Simulation summary

TiWCoPt in Pmmm by HSEsol => calculated band gap 0.00 eV
rhombohedral Sr2Pd3In in R-3m by HSEsol => volume 21.3 Å³/atom
SnTe in Pnma, at 2 GPa by rev-vdW-DF2 => density of states within about 0.2 eV of the Fermi level 0.060 states/eV per atom
monoclinic BaWO4 in P21/m by r²SCAN => density 7.165 g/cm³, mean distance to the nearest neighbour 1.980 Å, lattice constant a 4.266 Å, lattice constant b 5.742 Å, lattice constant c 7.554 Å, β of the conventional cell 105.2 ° [observed: BaWO4 (tetragonal, I41/a): density = 6.4 g/cm³]
rhombohedral Sc2ZnSnO6 in R3, uniaxial strain ∥ [0001]: +2% by DD-r²SCANH => calculated band gap 5.80 eV
tetragonal In6ZnGeN8 in P-42m by PBEsol => formation energy -0.01 eV/atom
tetragonal BaRuAs in P4/nmm, lattice parameters set to BaRuP values by MACE-MPA-0 (machine-learned potential) => lowest optical phonon at the zone centre (negative if imaginary) 57.13 cm⁻¹
monoclinic K5H3F2 in C2/m by PBEsol (remark: doubtful) => hole mass (harmonic mean over directions) 1.792 m_e
triclinic BiSb3Si2O10 in P1 by MACE-MPA-0+D3(BJ) (machine-learned potential) => volume 13.8 Å³/atom
triclinic LaSeO3F in P-1 by r²SCAN => electron effective mass 2.65 m_e
rhombohedral Sc2SeS in R3m by MS-PBEl => formation energy -1.76 eV/atom
monoclinic CdHgS2 in C2, (010) in-plane biaxial strain of +1.2% by HSE06 => calculated smallest direct gap 1.680 eV
CuInSn in Ima2 by HSE06 => calculated band gap 0.00 eV
rhombohedral CaGa2As2O7 in R32 by PBEsol => volume 15.2 Å³/atom
Ta2Pt2In in I4/mmm by r²SCAN => density of states within about 0.2 eV of the Fermi level 0.381 states/eV per atom, Drude plasma energy (mean over directions) 4.595 eV, Drude plasma energy (in the basal plane) 5.130 eV, Drude plasma energy (along c) 3.270 eV, resistivity times mean free path, ρλ (mean over directions) 16.02 10⁻¹⁶ Ω m², resistivity times mean free path, ρλ (in the basal plane) 12.82 10⁻¹⁶ Ω m²
Mg2Zn3O5 in I4/mmm, +3% biaxial strain in the (001) plane by DD-r²SCANH => calculated smallest direct gap 5.164 eV [observed: Zn0.6Mg0.4O (alloy, wurtzite, P63mc): optical gap = 4.35 eV (film, 298 K, approximate, excitonic absorption edge, barrier layers, optical transmittance)]
rhombohedral In2ScGaN4 in R3m by LDA => volume 11.3 Å³/atom
cubic BAs in F-43m, +1.8% shear strain between [110] and [001] by PBEsol => lowest optical phonon at the zone centre (negative if imaginary) 683.3 cm⁻¹, mean lattice thermal conductivity at 300 K 1215 W/(m K), mean lattice thermal conductivity at 300 K with a single isotope of each element 1399 W/(m K) [observed: unstrained BAs (F-43m): thermal conductivity = 1160 W/(m K) (295 K, time-domain thermoreflectance)]
cubic RhAgCu4 in F-43m by HISS => volume 13.1 Å³/atom
cubic TaHf3C4 in Pm-3m by PBEsol => resistivity at 300 K 14.4 μΩ cm
V2MoAu in P4/nmm by HSE06 => calculated band gap 0.00 eV
trigonal GaAlNP in P3m1, uniaxial strain ∥ [11-20]: -1.5% by SevenNet-l3i5 (machine-learned potential) => volume 15.4 Å³/atom
Sc4As3S in Cmmm, +2% biaxial strain in the (001) plane by PET-MAD-S 1.6 (machine-learned potential) => volume 20.4 Å³/atom
tetragonal VCuAu2 in I-4m2 by r²SCAN (remark: not the ground state) => formation energy 0.00 eV/atom